| formula | space group | case | functional | result | experiment |
|---|---|---|---|---|---|
| caesium peroxide | Immm | +1% [001] uniaxial strain | PBEsol | volume per atom 26 Å3/atom | unstrained CsO (Immm): volume 26.11 Å³/atom (diffraction) |
| ordered Zr$_{0.75}$Ti$_{0.25}$S$_{2}$ | - | 2D sheet, at the lattice parameters of HfZr$_{3}$S$_{8}$ | PBE | direction-averaged hole mass m$_{h}$ (harmonic mean) 0.243 m0 | - |
| SrMnCO2 | Pmmm | +2% uniaxial strain along [100], other dimensions held | PBEsol | magnetization M 0.0 μB/atom | - |
| lead zirconate titanate 50/50 | P4/mmm | - | PBE | theoretical band gap E$_{g}$ 1.7 eV | - |